{"formula": "lanthanum hexaboride (LaB6)", "sg": "Pm-3m", "case": "-2.4% (001) biaxial strain", "xc": "PET-OMat-S (machine-learned potential)", "volume [Å³ per atom]": 9.8, "measured": "unstrained LaB6 (Pm-3m): volume = 10.26 Å³/atom (diffraction)"}
{"formula": "YScAlN3", "sg": "P3m1", "xc": "PET-OMat-S+D3(BJ) (machine-learned potential)", "bulk modulus [GPa]": 199}